Computed values

SnPtS2Se2, 2D sheet, +1% in-plane uniaxial strain perpendicular to the shortest lattice vector; GLLB-SC; electron band mass 0.50 m0
hafnium zirconium oxide (HfZr2O6) (C2); PBE; calculated energy band gap 4.59 eV
ordered Sn0.5GeSi1.5N4 (Pm), at 15 GPa; LDA (remark: doubtful); hole effective mass mh* harmonically averaged over directions 1.729 m0
ordered Mg0.75Zn0.25O (P4/mmm); r2SCAN (remark: doubtful: it includes the strain energy of another functional's geometry); energy relative to the R-3m phase -0.93 meV/atom
ordered W0.5Mo0.5SSe, 2D sheet; GFN1-xTB (tight binding); softest optical mode frequency at q = 0 (negative if unstable) 98.38 1/cm
ordered W0.5Mo0.5Se1.5Te0.5 (P3m1); PBE+D3(BJ); electron band mass 0.56 m0
tetragonal LaC2 (I4/mmm), +0.8% uniaxial strain along [001]; PBEsol; lattice parameter a 3.885 Å; lattice constant c 6.581 Å; theoretical density 5.447 g/cc; mean distance to the closest neighbouring atom 1.745 Å; minimum distance from C to its nearest neighbors 1.297 Å; longest center-to-vertex distance in the C coordination polyhedron 1.297 Å [expt.: unstrained LaC2 (I4/mmm): density = 5.35 g/cm³ (293 K); unstrained LaC2 (body-centred tetragonal, I4/mmm): a = 3.94, c = 6.572 Å]
trigonal lithium hexafluorozirconate, +0.5% equibiaxial strain in (0001); RPBE (remark: doubtful); hole effective mass mh* harmonically averaged over directions 2.257 m0
ordered Sn0.5Ge0.5 (Imm2); SevenNet-l3i5 (machine-learned potential); volume per atom 29.3 Å³ per atom
Ge5S7Se3 (P3m1); optB88-vdW (remark: doubtful: it includes the strain energy of another functional's geometry); E_form -0.33 eV atom⁻¹
cubic barium titanate, +4.5% strain applied along the [001] axis; HSE06; calculated energy band gap 3.04 eV [expt.: unstrained BaTiO3 (Pm-3m): band gap = 3.41 eV (thermal gap from high-temperature equilibrium conductivity (above 600 C), conductivity minimum vs PO2)]
ordered Sn0.5Si0.5O2 (Cmmm), +2.4% equibiaxial strain in (001), other strain components zero; rigid-ion Morse (force field) (remark: without LO-TO splitting); highest-frequency Γ mode without LO–TO splitting 871 1/cm
CoPtNi2 (Pmmm); SevenNet-l3i5 (machine-learned potential); softest optical mode frequency at q = 0 (negative if unstable) 106.0 1/cm
FeAu2Ni intermetallic (P4/mmm); PBE (remark: not the ground state); average DOS within approximately ±0.2 eV of the Fermi level 1.289 states/eV per atom; mean magnitude of the group velocity on the Fermi surface 2.140 10⁵ m/s; near-EF spin polarization -76.71 %; highest spin moment of any atom 3.128 μ_B
sodium manganese dioxide (P-1), -3% equibiaxial strain in (001); B3LYP; highest spin moment of any atom 3.622 μ_B [expt.: unstrained NaMnO2 (P-1): ordered moment = 2.92 μB (for Mn, neutron powder diffraction)]
AlB3N4 (P-4m2), +3% equibiaxial strain in (110); PBE0@PBE; calculated energy band gap 4.88 eV
ordered Ge0.5Sn0.5I2, 2D sheet; HSE06+D3(BJ); calculated energy band gap 2.52 eV
TiTaNb2 (Pmmm); LAK; average DOS within approximately ±0.2 eV of the Fermi level 1.478 states/eV per atom; mean magnitude of the group velocity on the Fermi surface 4.269 10⁵ m/s
La3Fe2AlO9 (Cmmm); PBEsol; volume per atom 11.0 Å³ per atom
Fe3CoMnNi (P4mm), on the lattice of Fe3CoPtNi; PBE; calculated energy band gap 0.00 eV
ordered Hg0.5Zn0.5Te (R3m); PBE0; calculated smallest valence-to-conduction band gap at the same k-point 1.539 eV
CuGaAsBr (I212121), -0.75% strain applied along the [100] axis; PBE; longest center-to-vertex distance in the Cu coordination polyhedron 2.643 Å; average lateral strain 0.274 %
WMoS4, sheet; PBE; hole effective mass mh* harmonically averaged over directions 0.492 m0
ordered Ta0.5Nb0.5N (P3m1); MACE-MPA-0 (machine-learned potential); volume per atom 12.8 Å³ per atom